formula	space group	case	functional	remark	result	observed
WMoS2Se2	Pm	-	PBE+D3(BJ)	doubtful	me* 0.55 m_0	-
Al3C3Mo4Sc2	No. 63	+1.6% biaxial strain in the (001) plane	LDA	-	electronic density of states near the Fermi level (within about 0.4 eV) 0.596 states/eV per atom	-
Cd3Pr	No. 166	-	LDA	-	net magnetic moment μ 0.00 Bohr magnetons per atom	-
CuO	P63mc	-	HSE	doubtful	net magnetic moment μ 0.50 Bohr magnetons per atom	-
ordered Sn0.75Ge0.25O2	No. 12	-1.5% biaxial strain in the (001) plane	GGA-PBE	-	theoretical band gap Eg 1.14 eV	-
HgNd2O6Si	No. 123	-	GGA-PBEsol	-	net magnetic moment μ 0.68 Bohr magnetons per atom	-
Zr2CS MAX phase	P63/mmc	at 2.5 GPa	SCAN	-	volume per atom 15.2 Å³ per atom	Zr2CS (P63/mmc) at ambient pressure: volume 15.12 Å³/atom (diffraction)
Sm2CuO4	I4/mmm	on the lattice of La2CuO4	GGA-PBEsol	-	theoretical band gap Eg 0.00 eV	unstrained Sm2CuO4 (I4/mmm): optical gap 1.2 eV
GaMn6Sn5Zr	No. 187	-	GGA-PBE	-	cell parameter a 5.343 Å; c lattice constant 8.880 Å	-
HfO3Zn	No. 161	-	GGA-PBE	doubtful	direction-averaged hole mass mh (harmonic mean) 2.963 m_0	-
GaO6Sc3	No. 146	-	GGA-PBEsol	-	volume per atom 11.0 Å³ per atom	-
MoS2SnTe2	No. 187	at 3 GPa	rev-vdW-DF2	-	theoretical band gap Eg 0.00 eV	-